Simulation summary

We ran r2SCAN meta-GGA on RbLiO [F-43m, cubic] and found that its photon energy at which the absorption coefficient reaches 10 μm⁻¹ is 3.392 eV, its reflectivity R(λ = 589 nm) is 10.19 %, its refractive index at 589 nm is 1.938, its k at 589 nm is 0.000, its refractive index at 193 nm is 1.988 and its k at 193 nm is 0.389. We ran HSE06 hybrid DFT on K3RbLi2Bi2 [Pm, monoclinic] and found that its ΔE_f is -0.49 eV/atom. We ran HSE12 on SrMgGa2Al [I-4m2, tetragonal] and found that its calculated energy gap is 0.00 eV. When Ru6ZnSi [P4/mmm, tetragonal] is calculated with rMS-RPBEl, the DOS within ~0.2 eV of E_F is 1.029 states/eV per atom. We ran evGW0@PBEsol on NaBiHf2O6 [Imm2, orthorhombic] and found that its calculated energy gap is 4.34 eV. When VRuIrGa [F-43m, cubic] is calculated with rSCAN, the calculated energy gap is 0.00 eV. When CsBe4P2As [P4/mmm] is calculated with DFT (PBEsol), the softest optical mode frequency at q = 0 (negative if unstable) is 62.93 1/cm. In experiments on LaMn2Si2 (I4/mmm), the volume is 17.96 Å³/atom (diffraction). We ran TM on LaMn2Si2 [I4/mmm, tetragonal] and found that its cell volume per atom is 16.7 A^3/atom. Experiment gives GaN (F-43m) a band gap of 3.3 eV (zincblende, 0 K). When zinc-blende GaN [F-43m] is calculated with DSH, the calculated E_g (direct) is 3.361 eV. When LaTiPt2Zn [I-4m2, tetragonal] is calculated with r²SCAN+SOC, the DOS within ~0.2 eV of E_F is 0.970 states/eV per atom. When AgSnBi [F-43m, cubic] is calculated with PET-OMat-S (machine-learned potential), the K_0 is 56 GPa. When GeO2 (P42/mnm) is measured, the volume is 9.23 Å³/atom (diffraction). When GeO2 [I-4, tetragonal] is calculated with MACE-MPA-0 (machine-learned potential), the cell volume per atom is 17.9 A^3/atom. We ran DFT (PBEsol) on IrPt2Al2 [P-3m1, trigonal] and found that its c33 is 320.4 GPa, its c44 is 77.78 GPa, its Poisson's ratio (Voigt–Reuss–Hill average) is 0.317, its aggregate compressional wave velocity V_P is 4.737 km s⁻¹, its polycrystalline transverse sound velocity is 2.454 km s⁻¹ and its elastic-constant Debye temperature T_D is 331.6 K. When Hf2NbC2N [I4mm, tetragonal] is calculated with HSE06 hybrid DFT, the calculated energy gap is 0.00 eV. When Cs3RbN6Br2 [P4, tetragonal] (using the Cs3RbN6I2 cell parameters) is calculated with DD-RSH-CAM, the calculated E_g (direct) is 7.025 eV. When CoIn4 [Ccce] (on the lattice of CoSn4) is calculated with MACE-MPA-0 (machine-learned potential), the ω_max(Γ) of the simulation cell is 188.0 1/cm.